Simulation summary

optB88-vdW gives hübnerite (manganese tungstate) a calculated E_g of 1.22 eV.
As measured, MgTiO3 (R-3) has a band gap of 3.7 eV (geikielite). r2SCAN0 predicts that geikielite (MgTiO3) in R-3 has a calculated E_g of 6.50 eV.
Experimentally, TlGaSe2 (C2/c) has a band gap of 1.93 eV (indirect). B3LYP predicts that monoclinic TlGaSe2 in C2/c (on the r2SCAN+rVV10 structure) (remark: it relaxed far from the starting structure) has a calculated E_g of 2.30 eV.
When La2O2(SO4) (C2/c) is measured, the band gap is 5.3 eV (monoclinic). AM05 gives La2O2(SO4) in C2/c a calculated E_g of 4.79 eV.
In experiments on AgBr (Fm-3m), the band gap is 2.69 eV (4.2 K, optical absorption). r2SCAN0 gives rock-salt AgBr in Fm-3m a calculated E_g of 3.11 eV.
In the lab, Pb4Ga4GeS12 (P-421c) shows a band gap of 2.28 eV (optical absorption edge). r2SCANh gives Pb₄Ga₄GeS₁₂ in No. 114 (based on the r2SCAN crystal structure) a calculated E_g of 3.21 eV.
Experiment gives PbBiO2Cl (Cmcm) an optical gap of 2.45 eV (at an unstated temperature, by diffuse reflectance, on a powder). HSE06 gives PbBiO₂Cl in No. 63 (based on the r2SCAN crystal structure) a calculated E_g of 3.09 eV.
When BaSe (Fm-3m) is measured, the band gap is 3.7 eV. evGW0 gives rock-salt BaSe in Fm-3m (on the r2SCAN+rVV10 structure) a calculated E_g of 3.79 eV.